Sr4Te3 (R-3m), -2.4% uniaxial strain along [1-100], other dimensions held; DFT (r2SCAN); calculated Eg: 0.00 eV
Al2Ga2S5Se (C2), biaxial ε∥ = +1.5%, (001) plane; hybrid DFT (HSE06); calculated Eg: 2.08 eV
simple cubic BaBiO3; optB88-vdW; calculated Eg: 0.00 eV
LiNi2 (Pnma), on the lattice of MgNi2; hybrid DFT (HSE06); calculated Eg: 0.00 eV
CaBi2GeO6 (R3); vdW-DF2; calculated Eg: 3.13 eV
Al6NP4As (P3m1), under an applied pressure of 6 GPa; PBEsol+D3(BJ); calculated Eg: 0.25 eV
Li3NbS3Se (R3m); hybrid DFT (HSE06); calculated Eg: 3.66 eV
PbF4 (C2/c); HSE06+D3; calculated Eg: 2.79 eV
NbMoTe4 (P-3m1), biaxial ε∥ = +2%, (0001) plane; hybrid DFT (HSE06); calculated Eg: 0.00 eV
SO2 (Aea2), +1.6% axial strain in the [100] direction; B1WC; calculated Eg: 4.39 eV
BeZnSeTe (Pmm2), biaxial ε∥ = -1%, (010) plane; GW (G₀W₀@HSE06); calculated Eg: 2.67 eV
BaMgO2 (P4/mmm); DFT (r2SCAN); calculated Eg: 0.76 eV
FePdNi4 (C2/m); DFT-PBEsol; calculated Eg: 0.00 eV
NaUO4 (R-3m); DFT-PBEsol; calculated Eg: 0.00 eV
Li5PO (P4/mmm); r²SCAN0; calculated Eg: 2.18 eV
rhombohedral BaTiO3 (R3m); hybrid DFT (HSE06); calculated Eg: 3.96 eV; vs experiment: BaTiO3 (perovskite): band gap 3.4 eV (thermal gap (electron-hole ionisation enthalpy), extrapolated to 0 K)
BeAs2 (C2/c), under an applied pressure of 4 GPa; revPBE0; calculated Eg: 1.74 eV
NaBa2O6Br (Fm-3m), fixed NaBa2O6I cell; PBE0@PBE; calculated Eg: 3.25 eV
YCuS2 (C2/m); mBJ; calculated Eg: 1.88 eV
MgHgCdS3 (P3m1), fixed MgHgZnS3 cell; HSE06@PBE; calculated Eg: 1.88 eV
AgFeSnSe4 (Imma), (001) biaxial strain, ε∥ = +2%, ε⊥ = 0; hybrid DFT (HSE06) (remark: doubtful); calculated Eg: 0.34 eV
C2H6S2 (P212121), +4.5% shear strain between [100] and [010]; mBEEF; calculated Eg: 4.73 eV
CuHgF5 (C2/m); PBEsol+DMFT; calculated Eg: 4.08 eV
Sr3SiO (Pm-3m), fixed Ca3SiO cell; SCAN; calculated Eg: 0.00 eV; vs experiment: Sr3SiO (Pnma): optical gap 0.84 eV (from a Tauc plot for a direct gap, at room temperature, by diffuse reflectance, on a pressed powder)
SnSb4Se7 (P-3m1); r²SCAN+rVV10; calculated Eg: 0.16 eV
Ti2V2C3 (R3m), under an applied pressure of 12 GPa; optB86b-vdW; calculated Eg: 0.00 eV
Li3PSe4 (Pmn21); PBE0; calculated Eg: 3.64 eV
ZrTiSnS6 (P3m1); B3LYP; calculated Eg: 1.68 eV
Ta2SnS2Se4 (P3m1); HSE06+D3(BJ); calculated Eg: 0.00 eV
YCo3B2 (P6/mmm); r²SCAN+rVV10; calculated Eg: 0.00 eV; vs experiment: band gap 0 eV (a metal, no gap)
Lu5Se4S (I4/mmm); hybrid DFT (HSE06); calculated Eg: 0.00 eV
Rb2CsNbO4 (Ama2); DFT (r2SCAN); calculated Eg: 3.63 eV